First-principles data

r2SCAN+rVV10 predicts that Ga2AlTe3 [C2/m] (remark: without LO-TO splitting) has an ω_max(Γ) of 420 cm⁻¹. r2SCAN+U gives Cr5O12 [Pbcn] (remark: without LO-TO splitting) an ω_max(Γ) of 1102 cm⁻¹. r2SCAN gives La6FeGe2S14 [P3] (remark: without LO-TO splitting) an ω_max(Γ) of 425 cm⁻¹. r2SCAN+U predicts that Cr2MoO6 [P42/mnm] (remark: without LO-TO splitting) has an ω_max(Γ) of 811 cm⁻¹. r2SCAN gives Sr4Ta2O9 [P-3c1] (remark: without LO-TO splitting) an ω_max(Γ) of 758 cm⁻¹. r2SCAN gives beta-Na2S2 (remark: without LO-TO splitting) an ω_max(Γ) of 450 cm⁻¹. Experimentally, Na2S2 (P63/mmc) has a highest zone-centre phonon of 450 cm⁻¹ (powder, Raman). r2SCAN+U gives CoPO4 [Pna2_1] (remark: without LO-TO splitting) an ω_max(Γ) of 1153 cm⁻¹. r2SCAN gives TlBa2(OH)7 [C2/c] (remark: without LO-TO splitting) an ω_max(Γ) of 3777 cm⁻¹. r2SCAN predicts that CoRu7 [P-6m2] (remark: without LO-TO splitting) has an ω_max(Γ) of 257 cm⁻¹. r2SCAN+rVV10 predicts that Tl3NbSe4 [I-43m] (remark: without LO-TO splitting) has an ω_max(Γ) of 314 cm⁻¹. r2SCAN predicts that filled skutterudite ThRu4P12 (remark: without LO-TO splitting) has an ω_max(Γ) of 427 cm⁻¹. r2SCAN gives ordered Hf0.5Ti0.5O2 [P-1] (remark: without LO-TO splitting) an ω_max(Γ) of 799 cm⁻¹.